DFT results

## BIn2N (Pma2)
r2SCAN+rVV10 results
ρ: 5.47 g/cm^3
ΔE vs. competing phases: 72 meV atom⁻¹
E_coh: 4.73 eV atom⁻¹
N(E_F): 0.24 per eV per atom

## F4OSb2 (Cm)
r2SCAN+D3 results
V/N: 16.4 Å³/atom

## dipotassium monosulfide (K2S) (Pnma)
r2SCAN+rVV10 results
computed Kane parameter E_p for the transition across the lowest direct bandgap: 1.74 eV

## K3Ba2Cu2 (P-6m2)
PBEsol results
ΔE_f: -0.01 eV atom⁻¹

## Ca2H6Ir (Fm-3m)
r2SCAN results
highest Γ-point phonon frequency without LO–TO splitting: 1837 1/cm
lowest optical phonon frequency: 163 1/cm
frequency of H vibrating in phase with its periodic images: 1153 1/cm

## Br6MnPt (R-3)
r2SCAN+U+rVV10 results
smallest energy separation to the next band among states near the valence band maximum: 0.00 eV
hole effective mass in the lightest direction: 1.88 mₑ
largest principal effective mass of holes: 3.26 mₑ
splitting between the top two valence bands at the VBM: 0.06 eV

## LiSc2Ru (Fm-3m)
isotropic Eliashberg theory in PBEsol results
isotropic Eliashberg T_c: 0.1 K

## B2GeNb2 (R-3m)
r2SCAN results
ΔE_f: -0.56 eV atom⁻¹

## NiPS (P213)
r2SCAN results
ρ: 4.76 g/cm^3
ΔE vs. competing phases: 32 meV atom⁻¹
E_coh: 4.09 eV atom⁻¹
N(E_F): 0.51 per eV per atom

## GeK2Te3 (P-1)
r2SCAN+rVV10 results
ΔE_f: -0.73 eV atom⁻¹

## β-zinc molybdenum oxide
LDA results
ρ: 5.97 g/cm^3
experiment: ZnMoO4 (P-1): density = 4.34 g/cm³

## As2CsRh2 (I4/mmm)
r2SCAN results
ρ: 6.76 g/cm^3
ΔE vs. competing phases: -142 meV atom⁻¹
E_coh: 4.19 eV atom⁻¹
N(E_F): 0.29 per eV per atom

## barium hexafluoroplumbate(IV) (BaPbF6) (P-1)
r2SCAN results
ρ: 6.23 g/cm^3
ΔE vs. competing phases: 23 meV atom⁻¹
E_coh: 4.21 eV atom⁻¹

## CaFMgO4P (C2/c)
HSE06 results
computed energy gap: 7.69 eV

## potassium acid carbonate (KHCO3) (P1)
r2SCAN results
ΔE_f: -1.60 eV atom⁻¹

## antifluorite dipotassium monoxide
HSE06 results
computed energy gap: 3.23 eV

## GdRh3B2 (P6/mmm)
r2SCAN results
V/N: 13.2 Å³/atom
experiment: volume = 13.11 Å³/atom (diffraction)

## gallium sesquioxide (Ga2O3) (Cc)
r2SCAN results
ΔE_f: -1.95 eV atom⁻¹
experiment: Ga2O3 (C2/m): formation enthalpy = -1100 kJ/mol (298 K)

## GdThRu6B4 (Pmmm)
LDA results
1/α at 30.4 nm (TDDFT): 20.6 nm
1/α at 58.4 nm (TDDFT): 6.0 nm
30.4 nm reflectivity calculated with time-dependent DFT: 1.16 %
58.4 nm reflectivity calculated with time-dependent DFT: 19.2 %

## CrLi2O3 (Fddd)
r2SCAN+U results
ΔE_f: -2.23 eV atom⁻¹

## ScTaO3F2 (Pm)
a learned potential, on a structure that the potential relaxed and DFT didn't results
volume after relaxation with a machine-learning interatomic potential instead of DFT: 12.90 Å³/atom
E_f (MLIP energy and geometry, not DFT-relaxed): -3.609 eV atom⁻¹
MLP-predicted formation energy with respect to competing phases for a structure relaxed by the MLP only, without DFT: 58 meV atom⁻¹

## BiRb3S4 (R3c)
r2SCAN results
ρ: 3.68 g/cm^3
E_coh: 2.97 eV atom⁻¹

## delafossite CuO2Rh, temperature: 300
Boltzmann equation in PBEsol results
orientation-averaged κ_lat at T = 300 K from PBEsol: 63.29 W m-1 K-1

## ScZrTcZn (F-43m)
r2SCAN results
V/N: 17.8 Å³/atom